hcp La [P63/mmc] by PET-OMat-S (machine-learned potential) (remark: without LO-TO splitting) => highest phonon wavenumber at q = 0 (without LO–TO splitting) 40 cm⁻¹
β′-MgAg by DFT-PBEsol => bulk elastic modulus 72 GPa; vs measured: bulk modulus = 66.2 GPa (beta', single crystal, 250 K, from single-crystal elastic constants)
tetragonal PbTiO₃ [P4mm], at 10 GPa by DFT-PBEsol => calculated minimum vertical band gap 1.595 eV
tetragonal B₂AsSb [P4̄m2], +3.6% biaxial strain in the (001) plane, other dimensions held by PBE+D4 => calculated minimum vertical band gap 0.676 eV
BN [P-6m2], -4.5% biaxial strain in the (0001) plane by DFT (LDA) (remark: doubtful) => directional harmonic mean hole mass ⟨1/m_h*⟩⁻¹ 0.835 mₑ
Mg3Sb2 [P-3m1], at 1 GPa by DFT-PBEsol => second-order elastic constant C44 18.36 GPa, Poisson's ratio (Voigt–Reuss–Hill average) 0.320, polycrystalline longitudinal sound velocity 4.298 km/s, polycrystalline transverse sound velocity 2.212 km/s, θ_D from the mean sound velocity 251.3 K; vs measured: Mg3Sb2 (P-3m1) at ambient pressure: longitudinal speed of sound = 3.79 km/s, transverse speed of sound = 1.984 km/s (polycrystal, resonant ultrasound spectroscopy), Debye temperature = 241 K (single crystal, calorimetric, T^3 term of low-temperature heat capacity)
tetragonal GaAlN₂ [P4/mmm], +2.4% biaxial strain in the (001) plane, other dimensions held by HSE06@PBE => calculated bandgap 2.0 eV
antifluorite Na₂S [Fm3̄m], -2% biaxial strain in the (001) plane by PBEsol on HSE06 bands+SOC => isotropic average of the electron mobility at T = 300 K 93.67 cm2/V·s, mean μ_e in the strained plane at 300 K 93.23 cm2/V·s, μ_e at 300 K (⊥ strained plane) 94.56 cm2/V·s